Calculated properties

Ba$_{2}$ZrGeO$_{6}$ (Fm$\bar{3}$m), neutral copper in an interstitial position, 40-atom supercell
functional: AM05+U
remark: doubtful
total spin moment m$_{s}$ of the cell: 0.004 μ_B
largest single-site spin moment (m$_{max}$): 0.000 μ_B

SrIrSi (P4/nmm), (100) surface, thickness t = 8.2 Å
functional: HSE
calculated E$_{gap}$: 0.00 eV

Hf$_{4}$Zn$_{2}$In$_{5}$ (P2/m)
functional: HSE
bulk elastic modulus: 99 GPa

Au$_{4}$In$_{3}$Sn$_{2}$Sb (P3m1), neutral tin on the gold site (next to 1 Au, 1 In and 6 Sn), 30-atom supercell
functional: r²SCAN
mean density of states in a window of roughly ±0.4 eV centred on E$_{F}$: 0.365 states/eV per atom

Co (Fm-3m)
functional: GGA-PBEsol
a-axis lattice constant: 3.464 angstrom
volumetric mass density: 9.418 g/cm^3
average nearest-neighbor distance: 2.449 angstrom
shortest interatomic distance: 2.449 angstrom
expt.: a = 3.55 Å (fcc (β), 293 K), density = 8.8 g/cm³ (fcc, 298 K)

SrPtIn (P$\bar{6}$2m), (10$\bar{1}$0) surface, thickness t = 6.6 Å
functional: r²SCAN
remark: doubtful
mean density of states in a window of roughly ±0.2 eV centred on E$_{F}$: 0.425 states/eV per atom

P (P$\bar{3}$m1), two-dimensional (2D) nanosheet, 2 layers thick
functional: rev-vdW-DF2
IP: 5.80 eV

Mg$_{5}$Bi, (10$\bar{1}$0)-cut slab, thickness ≈ 8 Å, indexed as {11-20} in the underlying hexagonal cell
functional: HSE
work function φ: 3.40 eV

CaRuRhAs$_{2}$ (I$\bar{4}$m2), (100) surface, thickness t = 8.2 Å
functional: LDA
work function φ: 4.55 eV

Sr$_{2}$Zn$_{4}$InAl$_{3}$ (P$\bar{4}$m2), neutral zinc vacancy (site 2 of 3), 30-atom supercell
functional: GGA-PBEsol
mean density of states in a window of roughly ±0.4 eV centred on E$_{F}$: 0.413 states/eV per atom

NaO3 (Imm2), (010) surface, 10.8 Å film
functional: vdW-DF
remark: doubtful: it includes the strain energy of another functional's geometry
surface energy γ: 0.69 J/m²

ZrTe$_{2}$ (C2/m)
functional: HSE
ΔE$_{f}$: -0.99 eV per atom
expt.: ZrTe2 (P-3m1): formation enthalpy = -294.1 kJ/mol (powder, 298.15 K, fluorine combustion calorimetry)

Co4PdNi (P-6m2), (11-20) surface, 3.8 Å film
functional: BEEF-vdW
mean density of states in a window of roughly ±0.2 eV centred on E$_{F}$: 1.284 states/eV per atom
spin polarization ratio near the Fermi energy: -71.25 %
largest single-site spin moment (m$_{max}$): 1.938 μ_B

PtAs (P$\bar{3}$m1), platinum-site copper, sublattice concentration 1/18
functional: r²SCAN
a-axis lattice constant: 3.844 angstrom
unit-cell edge length c: 6.039 angstrom
average distance from the dopant site to its 3 nearest neighbors: 2.402 angstrom
change in average atomic volume: -0.408 %

In$_{2}$Ga$_{2}$S$_{3}$Se (R3m), neutral indium vacancy (site 2 of 2), 32-atom supercell
functional: LDA
remark: doubtful
total spin moment m$_{s}$ of the cell: 0.000 μ_B
largest single-site spin moment (m$_{max}$): 0.000 μ_B

Ba$_{3}$AlO$_{5}$ (I4/mcm), aluminum-site lead, sublattice concentration 1/8
functional: r²SCAN
substitution energy: 5.27 eV

LaTaN$_{2}$O (Pmc2$_{1}$)
functional: GW (G0W0@r2SCAN)
calculated width of the largest electronic gap close to E$_{F}$: 1.713 eV
calculated occupied-unoccupied gap: 1.713 eV
expt.: LaTaN2O (C2/m): band gap = 1.99 eV (powder, diffuse reflectance)

YB (R$\bar{3}$m), neutral yttrium interstitial, 28-atom supercell
functional: AM05
mean density of states in a window of roughly ±0.4 eV centred on E$_{F}$: 0.635 states/eV per atom

In$_{6}$Ga$_{12}$As$_{3}$Bi$_{2}$Sb$_{13}$ (P31m), dopant pair: middle
functional: r²SCAN
a-axis lattice constant: 7.586 angstrom
unit-cell edge length c: 21.80 angstrom
shortest Bi···Bi pair distance d$_{min}$: 7.116 angstrom

GeAs2Te4 (R-3m)
functional: r²SCAN
remark: doubtful: the gap is so narrow that the bands may be inverted
electron effective mass: 0.05 m_e

tetragonal Ag$_{2}$CdI$_{4}$ (I$\bar{4}$2m)
functional: GGA-PBEsol
average volume per atom: 36.3 Å3/atom

Hf$_{2}$Pt$_{3}$Ni$_{3}$ (P6$_{3}$/mmc), neutral platinum vacancy, 48-atom supercell, referenced to the pure elements
functional: r2SCAN+rVV10
defect formation energy: 2.61 eV

CsCu$_{2}$Cl$_{2}$I (P2$_{1}$/m), (100) surface, thickness t = 14.1 Å
functional: GGA-PBEsol
surface energy γ: 0.13 J/m²

Co$_{3}$Ni$_{2}$ (R$\bar{3}$m), (10$\bar{1}$1) surface, thickness t = 8.5 Å
functional: N12
mean density of states in a window of roughly ±0.2 eV centred on E$_{F}$: 1.282 states/eV per atom
spin polarization ratio near the Fermi energy: -76.20 %
largest single-site spin moment (m$_{max}$): 1.751 μ_B